Calculated properties

When tetragonal Er₁₀Pb₄C₃ (I4/mmm, #139) is calculated with r2SCAN, from the optical spectrum, the plasma energy of the free electrons is 2.09 eV.

When orthorhombic Bi₈Te (Pnma, #62) (wavelength: 633, thickness: 10) is calculated with r2SCAN+rVV10, from the optical spectrum, the plasma energy of the free electrons is 1.29 eV.

We ran r2SCAN, from the optical spectrum on tetragonal La₄In₃ (I4/mmm, #139) and found that its plasma energy of the free electrons is 2.82 eV.

When orthorhombic Ge₄NbWN₈ (Pmma, #51) is calculated with r2SCAN, from the optical spectrum, the plasma energy of the free electrons is 1.52 eV.

When cubic Sr₄TlPb₃ (Im3̄m, #229) is calculated with r2SCAN, from the optical spectrum, the plasma energy of the free electrons is 5.60 eV.

We ran r2SCAN, from the optical spectrum on cubic Sc₈N₇ (Fm3̄m, #225) and found that its plasma energy of the free electrons is 2.86 eV.

We ran r2SCAN, from the optical spectrum on cubic SrBiTiNbO₆ (F4̄3m, #216) and found that its plasma energy of the free electrons is 4.21 eV.

When trigonal AlZr₆N₈ (P3m1, #156) is calculated with r2SCAN, from the optical spectrum, the plasma energy of the free electrons is 3.89 eV.

When tetragonal Ba₇O₆ (I4/mmm, #139) is calculated with r2SCAN, from the optical spectrum, the plasma energy of the free electrons is 2.13 eV.

When triclinic LaSm₂Th₄N₇ (P1, #1) is calculated with r2SCAN, from the optical spectrum, the plasma energy of the free electrons is 4.98 eV.

We ran r2SCAN, from the optical spectrum on hexagonal W₅B₄C₃ (P6̄m2, #187) (wavelength: 633, thickness: 10) and found that its plasma energy of the free electrons is 2.46 eV.

We ran PBEsol, from the optical spectrum on Cu37Ga9Si6 (R3m) (wavelength: 633, thickness: 10) and found that its plasma energy of the free electrons is 3.28 eV.

We ran r2SCAN, from the optical spectrum on (NH4)4NbW3O12 (I-4m2) and found that its plasma energy of the free electrons is 4.55 eV.

When monoclinic MgZr₂N₃ (C2/c, #15) (wavelength: 555, thickness: 200) is calculated with PBEsol, from the optical spectrum, the plasma energy of the free electrons is 4.87 eV.

We ran r2SCAN+rVV10, from the optical spectrum on hexagonal ScZrN₂ (P6₃/mmc, #194) and found that its plasma energy of the free electrons is 2.77 eV.

When trigonal La₈Ti₂Nb₂W₁₂O₅₁ (P3̄, #147) (wavelength: 633, thickness: 10) is calculated with r2SCAN, from the optical spectrum, the plasma energy of the free electrons is 2.60 eV.

We ran r2SCAN, from the optical spectrum on Ca3Sc2S5 (R-3m) and found that its plasma energy of the free electrons is 2.35 eV.

When tetragonal Ca₂Y₂TeSe₃ (I4/mmm, #139) is calculated with r2SCAN, from the optical spectrum, the plasma energy of the free electrons is 4.45 eV.

We ran r2SCAN, from the optical spectrum on tetragonal RbNaMgSb (P4/nmm, #129) and found that its plasma energy of the free electrons is 2.35 eV.

We ran r2SCAN, from the optical spectrum on orthorhombic Ba₂Ag₇ (Cmcm, #63) and found that its plasma energy of the free electrons is 3.29 eV.

When rhombohedral Y₃N₂F₂ (R3̄m, #166) is calculated with r2SCAN+D4, from the optical spectrum, the plasma energy of the free electrons is 3.72 eV.

When orthorhombic Ba₁₃O₁₂ (Immm, #71) is calculated with r2SCAN, from the optical spectrum, the plasma energy of the free electrons is 1.81 eV.

When rhombohedral ZrN (zirconium nitride) (R3̄m, #166) is calculated with r2SCAN+rVV10, from the optical spectrum, the plasma energy of the free electrons is 4.18 eV. In experiments on ZrN (Fm-3m), the plasma energy is 7.66 eV (film, 295 K, Drude-Lorentz fit to published optical spectra).

When cubic Li₁₆Cu₅Al₁₁ (I4̄3m, #217) is calculated with r2SCAN, from the optical spectrum, the plasma energy of the free electrons is 4.27 eV.

We ran r2SCAN, from the optical spectrum on hexagonal Pt₂Si (diplatinum silicide) (P6̄2m, #189) and found that its plasma energy of the free electrons is 3.97 eV.

When tetragonal NiCuGa₄ (P4/mmm, #123) is calculated with r2SCAN, from the optical spectrum, the plasma energy of the free electrons is 8.23 eV.

We ran r2SCAN, from the optical spectrum on Sc3Ga5 (Pnma) and found that its plasma energy of the free electrons is 2.74 eV.

When hexagonal Cu₂Re₃O₉ (P6/mmm, #191) is calculated with r2SCAN, from the optical spectrum, the plasma energy of the free electrons is 3.13 eV.

When monoclinic Cs₄K₃GaAs₂ (C2/m, #12) (wavelength: 555, thickness: 200) is calculated with r2SCAN, from the optical spectrum, the plasma energy of the free electrons is 2.01 eV.

When trigonal FeAl₂TiN₄ (P3m1, #156) (wavelength: 555, thickness: 200) is calculated with r2SCAN, from the optical spectrum, the plasma energy of the free electrons is 1.17 eV.

When rhombohedral Tl₃TaSe₂ (R3m, #160) is calculated with r2SCAN+rVV10, from the optical spectrum, the plasma energy of the free electrons is 5.04 eV.

We ran r2SCAN, from the optical spectrum on trigonal PtAu₂Al₆ (P3̄m1, #164) and found that its plasma energy of the free electrons is 7.41 eV.